| compound | symmetry | experiment | theory | remark | volume per atom [A^3/atom] |
|---|---|---|---|---|---|
| W3MoS7Se | Pm | - | rev-vdW-DF2 | - | 18.3 |
| Cu3SbTe4 | Fmm2 | - | MACE-MPA-0 (machine-learned potential) | - | 28.8 |
| Sc2S2Te | Cm | - | rVV10 | - | 24.0 |
| InAl2P3 (indium aluminum phosphide) | Cc | - | DFT-PBEsol | - | 21.9 |
| BaPd2Al5 intermetallic | Immm | - | MACE-MPA-0 (machine-learned potential) | - | 20.0 |
| Sc5CuSe5S3 | Cm | - | DFT (r2SCAN) | - | 23.1 |
| K2PbW2O8 (potassium lead tungsten oxide) | R-3m | - | PET-MAD-S 1.6 (machine-learned potential) | - | 16.8 |
| Ag3In intermetallic | P63/mmc | Ag3In (Pm-3m): volume = 17.79 Å³/atom (diffraction) | PET-OMat-S (machine-learned potential) | - | 19.0 |
| Pt4Ag intermetallic | I4/m | - | MACE-MPA-0 (machine-learned potential) | - | 15.9 |
| Pt2In3 intermetallic | P-3m1 | - | PET-OMAD-S (machine-learned potential) | - | 19.8 |
| Ga2Al3PSb2As2 | C2 | - | DFT (r2SCAN) | - | 24.7 |
| BaCaIrZn6 intermetallic | P3m1 | - | r2SCAN+SOC | - | 19.8 |
| VFe2Pd2Pt4 intermetallic | Cm | - | DFT (r2SCAN) | doubtful | 14.4 |
| MoNi2Zn intermetallic | P4/mmm | - | DFT-PBEsol | - | 12.1 |
| FeRu3Al12 intermetallic | Amm2 | - | DFT (r2SCAN) | - | 16.7 |
| Sc3Zn4Si2 (scandium zinc silicide) | P-62m | - | MACE-MPA-0 (machine-learned potential) | - | 16.7 |